Co2FeGa (space group Fm-3m) by r2SCAN+D4 → volume 11.3 Å³ per atom [measured: volume 11.80 Å³/atom (diffraction)]
211 MAX phase Nb2AlC by vdW-DF-cx → lattice constant a 3.095 Å, lattice constant c 13.890 Å [measured: a = 3.107, c = 13.888 Å (polycrystal, aluminium-poor samples)]
Ba2ZrS4 (space group I4/mmm) by optB88-vdW → lattice constant a 4.972 Å, lattice constant c 15.783 Å [measured: a = 4.854, c = 15.911 Å (single crystal, 100 K, single-crystal X-ray diffraction)]
cubic rubidium borohydride (space group F-43m) by LDA → lattice constant a 6.668 Å
La4Cu6MnS10 (space group P-1) by SCAN → energy of formation -1.42 eV per atom
EuIrGe3 (space group I4mm) by r2SCAN+D4 → spin moment of Eu 6.75 μB
gamma-Ni31Si12 by r2SCAN+D4 → elastic constant C33 344 GPa, elastic constant C44 67.9 GPa, elastic constant C66 81.7 GPa
powellite (calcium molybdate), r²SCAN-relaxed geometry by G0W0 and the Bethe-Salpeter equation, for the lowest exciton, which may be dark or indirect → calculated optical gap 4.33 eV [measured: band gap 4.76 eV (single crystal, optical absorption edge)]
PtAs2 (space group Pa-3), on the r2SCAN structure by r2SCANh → calculated band gap 0.69 eV [measured: band gap 0.8 eV (thermal gap)]
YAuGe (space group P63mc) by PBE+D3 → energy of formation -0.89 eV per atom
pyrite-type nickel disulfide by PBE+D3 (remark: D3 may have made this false; in its own antiferromagnetic order) → net moment 0.00 μB per atom
antiferroelectric orthorhombic sodium niobate (space group Pbcm) by r2SCAN → energy of formation -2.76 eV per atom [measured: formation enthalpy -1315.9 kJ/mol (298 K)]